Within HSE, CsBaAsP₆ [P2₁/m] is found to have a computed Eg of 2.15 eV.

Within r²SCAN, KCaP [P6̄m2] (spin polarization neglected) is found to have a computed Eg of 0.62 eV.

Tl₂MnO₄ [C2/m] was studied in r2SCAN+rVV10, where its computed Eg equals 0.00 eV.

Within HSE, CaCO₃ [Ama2] is found to have a computed Eg of 6.62 eV.

Within HSE, LiTaN2 [Pnma] is found to have a computed Eg of 1.17 eV.

Within HSE, K₂BaO₂ [P3̄m1] is found to have a computed Eg of 3.76 eV.

Within r2SCAN+rVV10, KTaI₃Cl₃ [R3m] is found to have a computed Eg of 1.37 eV.

LiIrB [Fddd] was studied in GGA-PBE, where its computed Eg equals 0.00 eV.

Within r²SCAN, Zr₅Sb₃ [P6₃/mcm] (spin polarization neglected) is found to have a computed Eg of 0.00 eV. As measured, Zr5Sb3 (P63/mcm) has a band gap of 0 eV (a metal, no gap).

CsPb₂Br₅ [P4/mbm] was studied in HSE, where its computed Eg equals 3.83 eV. Experimentally, CsPb2Br5 (I4/mcm) has an optical gap of 3.8 eV (powder, diffuse reflectance onset).

Co₂MnCrO₆(OH)₂ [P1] was studied in r²SCAN, where its computed Eg equals 0.49 eV.

Within GGA-PBE, TbH₂ [Fm3̄m] (remark: 4f levels left out) is found to have a computed Eg of 0.00 eV.

RbBeSbF₆ [P2₁] was studied in an optimally tuned hybrid with spin-orbit coupling, where its computed Eg equals 9.39 eV.

Within HSE, KAgNiF₆ [F4̄3m] is found to have a computed Eg of 2.64 eV.

Within HSE, BeGe(BO₃)₂ [R3̄] is found to have a computed Eg of 6.23 eV.

Within r2SCAN+U, K₄MgCr₂F₁₁ [P4₂/mmc] is found to have a computed Eg of 1.23 eV.

Within r2SCANh, Pb₂ZnWO₆ [C2] is found to have a computed Eg of 3.76 eV.

Na₂B₄O₇ [P312] was studied in GGA-PBE, where its computed Eg equals 4.96 eV.

RbAlSe₂ [C2/c] was studied in HSEsol, where its computed Eg equals 3.50 eV.

Ag₃AsSe₃ [R3c] (start: r²SCAN) was studied in GW (G0W0@r2SCAN), where its computed Eg equals 1.63 eV.

BaBC₃N₃ [R3̄c] was studied in r²SCAN, where its computed Eg equals 2.22 eV.

Within HSE, KPO₃ [Pbcm] is found to have a computed Eg of 7.33 eV.

NaTl2LuF6 [C2/m] was studied in HSE, where its computed Eg equals 5.54 eV.

Within GW (G0W0@r2SCAN), KCl₃ [P2/m] (start: r²SCAN) is found to have a computed Eg of 4.39 eV.